First-principles data

wurtzite AlP (P63mc), +1% uniaxial strain along [1-100] | GFN1-xTB (tight binding) (remark: without LO-TO splitting) | highest phonon wavenumber at q = 0 (without LO–TO splitting) 370 cm-1
O2-LCO (P6_3mc), -2.25% biaxial strain in the (0001) plane | DFT-PBEsol (remark: without LO-TO splitting) | highest phonon wavenumber at q = 0 (without LO–TO splitting) 653 cm-1; vs measured: unstrained LiCoO2 (rhombohedral layered, R-3m): highest zone-centre phonon 595 cm⁻¹ (Raman spectroscopy)
fluorite titanium dioxide (Fm-3m) | DFT-PBEsol (remark: without LO-TO splitting) | highest phonon wavenumber at q = 0 (without LO–TO splitting) 578 cm-1; vs measured: TiO2 (rutile, P42/mnm): highest zone-centre phonon 24.78 THz, or 826.6 cm⁻¹ (B2g mode, Raman scattering)
Ti3Hf3N8 (Imm2) | DFT-PBE (remark: without LO-TO splitting) | highest phonon wavenumber at q = 0 (without LO–TO splitting) 811 cm-1
HfO8TiZr2 (I-42m) | DFT-PBEsol (remark: without LO-TO splitting) | highest phonon wavenumber at q = 0 (without LO–TO splitting) 733 cm-1
GaIn3SSe3 (P3m1) | PET-OMAD-S+D3(BJ) (machine-learned potential) (remark: without LO-TO splitting) | highest phonon wavenumber at q = 0 (without LO–TO splitting) 283 cm-1
HfTiVN3 (I4mm) | MACE-MPA-0 (machine-learned potential) (remark: without LO-TO splitting) | highest phonon wavenumber at q = 0 (without LO–TO splitting) 602 cm-1
w-boron nitride (P6_3mc), -1.5% biaxial strain in the (0001) plane | PET-OMat-S (machine-learned potential) (remark: without LO-TO splitting) | highest phonon wavenumber at q = 0 (without LO–TO splitting) 1139 cm-1; vs measured: unstrained BN (hexagonal, P63/mmc): highest zone-centre phonon 1370 cm⁻¹ (Lorentz oscillator parameters from literature infrared data)
SnSiSe4 (P2) | MACE-MPA-0 (machine-learned potential) (remark: without LO-TO splitting) | highest phonon wavenumber at q = 0 (without LO–TO splitting) 359 cm-1
Si, sheet | PBE+D3(BJ) (remark: without LO-TO splitting) | highest phonon wavenumber at q = 0 (without LO–TO splitting) 592 cm-1
HgSSeZn (R3m) | optB88-vdW (remark: without LO-TO splitting) | highest phonon wavenumber at q = 0 (without LO–TO splitting) 285 cm-1
InO3Sc (P3m1) | PBE+D3(BJ) (remark: without LO-TO splitting) | highest phonon wavenumber at q = 0 (without LO–TO splitting) 616 cm-1
GaN (P63/mmc) | RPBE (remark: without LO-TO splitting) | highest phonon wavenumber at q = 0 (without LO–TO splitting) 559 cm-1; vs measured: GaN (F-43m): highest zone-centre phonon 552 cm⁻¹
NbTi7 (Im-3m) | PET-MAD-S 1.6 (machine-learned potential) (remark: without LO-TO splitting) | highest phonon wavenumber at q = 0 (without LO–TO splitting) 229 cm-1
alpha-quartz silica (P3_221), +2% uniaxial strain along [0001] | DFT-PBE (remark: without LO-TO splitting) | highest phonon wavenumber at q = 0 (without LO–TO splitting) 1142 cm-1; vs measured: unstrained SiO2 (P3221): highest zone-centre phonon 1157 cm⁻¹ (1.5 K, infrared reflectivity fit)
Cu2Li3O6Sb (C2/m) | PET-OMat-S (machine-learned potential) (remark: without LO-TO splitting) | highest phonon wavenumber at q = 0 (without LO–TO splitting) 633 cm-1